{"compound": "monoclinic TaHfCa₂Sb₄", "space_group": "P2/m, no. 10", "method": "DFT (PBEsol)", "electronic DOS in a window of about ±0.2 eV centered on the Fermi energy [states/eV per atom]": 0.490, "Voigt–Reuss–Hill shear modulus [GPa]": 32.63, "Hill Young's modulus E_H [GPa]": 83.86, "Poisson's ratio ν_H in the Hill approximation": 0.285, "longitudinal wave velocity of the polycrystalline aggregate [km/s]": 3.831, "transverse acoustic velocity v_T in polycrystalline form [km/s]": 2.100}
{"compound": "tetragonal Mg₃BN₃", "space_group": "P4/mmm, no. 123", "system": "initial structure: P4/mmm", "method": "PET-OMat-S (machine-learned potential)", "E_f [eV atom⁻¹]": -0.87}
{"compound": "hexagonal AgIrMg₄Ge₂", "space_group": "P-6m2, no. 187", "method": "MACE-MPA-0 (machine-learned potential)", "Voigt–Reuss–Hill shear modulus [GPa]": 32.94, "Hill Young's modulus E_H [GPa]": 85.83, "C11 [GPa]": 131.2, "C12 [GPa]": 83.95, "C13 [GPa]": 25.64, "C33 [GPa]": 130.0}
{"compound": "trigonal La₂O₂Se", "space_group": "P-3m1, no. 164", "system": "under 0.5 GPa pressure", "expt.": "La2O2Se (P-3m1) at ambient pressure: a = 4.07, c = 7.124 Å (diffraction)", "method": "r2SCAN meta-GGA", "a-axis lattice constant [Å]": 4.082, "unit-cell edge length c [Å]": 7.155, "density ρ [g/cm3]": 6.253, "mean NN distance [Å]": 2.548, "shortest O–neighbor distance in the first coordination shell [Å]": 2.402, "maximum first-shell bond length around oxygen [Å]": 2.439}
{"compound": "orthorhombic MoTa₂AsP₂", "space_group": "Amm2, no. 38", "method": "DFT (PBEsol)", "electronic DOS in a window of about ±0.2 eV centered on the Fermi energy [states/eV per atom]": 0.447, "Voigt–Reuss–Hill shear modulus [GPa]": 127.1, "Hill Young's modulus E_H [GPa]": 317.3, "Drude plasma energy ħω_p averaged over directions [eV]": 3.715, "orientation-averaged ρλ product [10⁻¹⁶ Ω m²]": 15.48, "Poisson's ratio ν_H in the Hill approximation": 0.248}
{"compound": "tetragonal Ag₂RhTi", "space_group": "I4/mmm, no. 139", "method": "HSE06 hybrid DFT", "mean atomic volume [Å^3/atom]": 15.6}
{"compound": "cubic SrBaFr₂F₆", "space_group": "Fm-3m, no. 225", "system": "biaxially strained by -2% in the (111) plane", "method": "HISS", "mean atomic volume [Å^3/atom]": 24.0}
{"compound": "tetragonal Al₂InLi₃Se₆", "space_group": "I-4, no. 82", "method": "MVS", "computed lowest direct bandgap [eV]": 3.644}